Within DFT-PBEsol, 51R-CSi is found to have a V/N of 10.3 Å^3/atom. In the lab, it shows a volume of 10.34 Å³/atom (51-layer polytype, diffraction).